Computed values

| Formula | Symmetry | System | Theory | Result | measured |
|---|---|---|---|---|---|
| Sr2RuSnO6 | I4/m, tetragonal | - | PBEsol | cell parameter a 5.587 angstrom; unit cell dimension c 8.118 angstrom; volumetric mass density 6.436 g/cm³; average nearest-neighbor distance ⟨dNN⟩ 2.108 angstrom; shortest center-to-vertex distance in the Sn coordination polyhedron 2.051 angstrom; d_max from Sn to its first coordination shell 2.075 angstrom | - |
| CrNiAg4 | P6222 | - | PBE | cell parameter a 4.964 angstrom; unit cell dimension c 14.30 angstrom | - |
| ScTaIn2As2 | F222, orthorhombic | +1.5% equibiaxial strain in (001) | PBEsol | cell parameter a 5.399 angstrom; cell parameter along the b axis 9.255 angstrom; unit cell dimension c 9.269 angstrom; volumetric mass density 8.682 g/cm³; average nearest-neighbor distance ⟨dNN⟩ 2.789 angstrom; shortest center-to-vertex distance in the As coordination polyhedron 2.790 angstrom | - |
| HfTiMo2 | P2/m, monoclinic | - | PBEsol | cell parameter a 2.875 angstrom; cell parameter along the b axis 4.342 angstrom; unit cell dimension c 5.368 angstrom; volumetric mass density 10.47 g/cm³; average nearest-neighbor distance ⟨dNN⟩ 2.689 angstrom; conventional unit cell angle β 98.15 ° | - |
| Co3NiB2 | Fmm2, orthorhombic | +1.5% strain applied along the [010] axis | PBE | cell parameter a 4.173 angstrom; cell parameter along the b axis 7.165 angstrom; unit cell dimension c 6.997 angstrom; volumetric mass density 8.162 g/cm³; average nearest-neighbor distance ⟨dNN⟩ 2.121 angstrom; shortest center-to-vertex distance in the Co coordination polyhedron 2.125 angstrom | - |
| ZrSnTe4 | P3m1, trigonal | +1.6% equibiaxial strain in (0001) | PBE+D3(BJ) | cell parameter a 4.067 angstrom; unit cell dimension c 12.92 angstrom; volumetric mass density 6.460 g/cm³; average nearest-neighbor distance ⟨dNN⟩ 2.933 angstrom; shortest center-to-vertex distance in the Te coordination polyhedron 2.918 angstrom; d_max from Te to its first coordination shell 2.956 angstrom | - |
| GeSi3C3Sn | Pm, monoclinic | pressurized to 10 GPa | LDA | cell parameter a 5.539 angstrom; cell parameter along the b axis 3.232 angstrom; unit cell dimension c 5.745 angstrom; volumetric mass density 5.032 g/cm³; average nearest-neighbor distance ⟨dNN⟩ 1.934 angstrom; shortest center-to-vertex distance in the C coordination polyhedron 1.835 angstrom | - |
| GaVS2Se2 | Pm, monoclinic | - | PBE+D3(BJ) | cell parameter a 5.686 angstrom; cell parameter along the b axis 3.304 angstrom; unit cell dimension c 6.225 angstrom; volumetric mass density 4.868 g/cm³; average nearest-neighbor distance ⟨dNN⟩ 2.392 angstrom; conventional unit cell angle β 90.84 ° | - |
| TiSiC2 | Cm, monoclinic | pressurized to 3 GPa | PBE | cell parameter a 36.66 angstrom; cell parameter along the b axis 3.192 angstrom; unit cell dimension c 5.577 angstrom; volumetric mass density 3.565 g/cm³; average nearest-neighbor distance ⟨dNN⟩ 1.921 angstrom; shortest center-to-vertex distance in the Ti coordination polyhedron 1.972 angstrom | - |
| FeIr2Ni4Ge | P4/mmm, tetragonal | - | PBE | cell parameter a 5.138 angstrom; unit cell dimension c 3.762 angstrom; volumetric mass density 12.50 g/cm³; average nearest-neighbor distance ⟨dNN⟩ 2.539 angstrom; shortest center-to-vertex distance in the Fe coordination polyhedron 2.569 angstrom; d_max from Fe to its first coordination shell 2.586 angstrom | - |
| SrAl4O7 | C2/c | -3.6% uniaxial strain along [100] | PBEsol | cell parameter a 12.62 angstrom; cell parameter along the b axis 9.135 angstrom; unit cell dimension c 5.578 angstrom; volumetric mass density 3.296 g/cm³; average nearest-neighbor distance ⟨dNN⟩ 1.810 angstrom; shortest center-to-vertex distance in the O coordination polyhedron 1.731 angstrom | SrAl4O7 (C2/c): a = 13.039, b = 9.011, c = 5.536 Å (crystal structure refinement, on the paper's own axes); SrAl4O7 (β, orthorhombic, Cmme): density 4.84 g/cm³ (single crystal, X-ray density, phase prepared at high pressure) |
| NaAg4Sb2 | R-3m, rhombohedral | - | PBEsol | cell parameter a 4.637 angstrom; unit cell dimension c 24.68 angstrom; volumetric mass density 7.566 g/cm³; average nearest-neighbor distance ⟨dNN⟩ 2.856 angstrom | - |